Ba$_{2}$PbSe$_{4}$Sr in P2/m; DFT-LDA (remark: without LO-TO splitting); top zone-centre optical mode: 152 cm⁻¹
SrErIr4 in F-43m; PET-OMat-S (machine-learned potential) (remark: without LO-TO splitting); top zone-centre optical mode: 201 cm⁻¹
BaO$_{6}$PtSe in P312; DFT (r2SCAN) (remark: without LO-TO splitting); top zone-centre optical mode: 700 cm⁻¹
Hf$_{2}$PtSe$_{6}$ in R-3; HSE06+D3(BJ) (remark: without LO-TO splitting); top zone-centre optical mode: 238 cm⁻¹
ordered In$_{0.75}$Al$_{0.25}$Sb in I-42m; hybrid DFT (HSE06) (remark: without LO-TO splitting); top zone-centre optical mode: 303 cm⁻¹
Pd$_{2}$Ta in Immm; optB88-vdW (remark: without LO-TO splitting); top zone-centre optical mode: 202 cm⁻¹
ordered In$_{0.75}$Ga$_{0.25}$Sb in I-42m; PET-OMat-S (machine-learned potential) (remark: without LO-TO splitting); top zone-centre optical mode: 187 cm⁻¹
BrSSc in C2/m; MACE-MPA-0+D3(BJ) (machine-learned potential) (remark: without LO-TO splitting); top zone-centre optical mode: 340 cm⁻¹
PbF3 in Fm-3m, on the lattice of SnF3; DFT (PBEsol) (remark: without LO-TO splitting); top zone-centre optical mode: 506 cm⁻¹
AgBO$_{4}$Sn in I-4; MACE-MPA-0 (machine-learned potential) (remark: without LO-TO splitting); top zone-centre optical mode: 795 cm⁻¹
GaSm$_{2}$Zn in P4/mmm; DFT (PBEsol) (remark: without LO-TO splitting); top zone-centre optical mode: 134 cm⁻¹
Cs2AgCl7 in I4/mmm, +2.4% uniaxial strain along [001]; DFT (PBEsol) (remark: without LO-TO splitting); top zone-centre optical mode: 356 cm⁻¹
Cu$_{4}$PdSb in F-43m; DFT (r2SCAN) (remark: without LO-TO splitting); top zone-centre optical mode: 326 cm⁻¹
ordered TaVGe$_{0.5}$Si$_{0.5}$ in P4mm; DFT (PBEsol) (remark: without LO-TO splitting); top zone-centre optical mode: 420 cm⁻¹
tetragonal Si$_{2}$Y, +3% strain along [100], no Poisson relaxation; DFT (PBEsol) (remark: without LO-TO splitting); top zone-centre optical mode: 417 cm⁻¹
BaRh3Ge2 in P6/mmm; SevenNet-0 (machine-learned potential) (remark: without LO-TO splitting); top zone-centre optical mode: 208 cm⁻¹
pyrite-type SnO2 in Pa-3; hybrid DFT (HSE06) (remark: without LO-TO splitting); top zone-centre optical mode: 670 cm⁻¹ [measured: SnO2 (P42/mnm): highest zone-centre phonon = 781 cm⁻¹ (Raman)]
SSeTa in P2/m, constrained to the PtSeS lattice; r2SCAN+rVV10 (remark: without LO-TO splitting); top zone-centre optical mode: 337 cm⁻¹
ScHfAu2 in Fm-3m; DFT (PBEsol) (remark: without LO-TO splitting); top zone-centre optical mode: 199 cm⁻¹
Ga5N3As2 in R3m; PET-OMat-S (machine-learned potential) (remark: without LO-TO splitting); top zone-centre optical mode: 605 cm⁻¹
orthorhombic GeSe, uniaxial [010] strain of -1%; rVV10 (remark: without LO-TO splitting); top zone-centre optical mode: 211 cm⁻¹ [measured: unstrained GeSe (gamma, hexagonal layered, P63mc): highest zone-centre phonon = 269 cm⁻¹ (Raman spectroscopy)]
Pb$_{7}$Sn$_{3}$ in C2/m, constrained to the In$_{7}$Sn$_{3}$ lattice; DFT (r2SCAN) (remark: without LO-TO splitting); top zone-centre optical mode: 103 cm⁻¹
Pd$_{5}$Pt in P4/mmm, constrained to the Pd$_{5}$Ni lattice; MACE-MPA-0 (machine-learned potential) (remark: without LO-TO splitting); top zone-centre optical mode: 224 cm⁻¹
SnGe6Si in P3m1; N12 (remark: without LO-TO splitting); top zone-centre optical mode: 361 cm⁻¹
MgNiSc in I4mm; hybrid DFT (HSE06) (remark: without LO-TO splitting); top zone-centre optical mode: 285 cm⁻¹
O$_{3}$SrZr in R3c; PET-OMAD-S (machine-learned potential) (remark: without LO-TO splitting); top zone-centre optical mode: 779 cm⁻¹
CrB-type ScSi, uniaxial [010] strain of -2%; DFT (PBEsol) (remark: without LO-TO splitting); top zone-centre optical mode: 405 cm⁻¹
GaLa$_{4}$Mg$_{3}$ in R-3m, uniaxial [1-100] strain of +3%; DFT (PBEsol) (remark: without LO-TO splitting); top zone-centre optical mode: 206 cm⁻¹
Cu$_{2}$LaLuO$_{2}$Te$_{2}$ in P4mm; MACE-MPA-0+D3(BJ) (machine-learned potential) (remark: without LO-TO splitting); top zone-centre optical mode: 430 cm⁻¹
CNZr$_{4}$ in Cmmm; PET-OMAD-S (machine-learned potential) (remark: without LO-TO splitting); top zone-centre optical mode: 590 cm⁻¹
FeGe$_{3}$Ir$_{4}$ in P4/mmm; PET-OMat-S (machine-learned potential) (remark: without LO-TO splitting); top zone-centre optical mode: 221 cm⁻¹
Pd$_{3}$Zr in Pm-3m, constrained to the TiPd$_{3}$ lattice; PET-OMat-S (machine-learned potential) (remark: without LO-TO splitting); top zone-centre optical mode: 230 cm⁻¹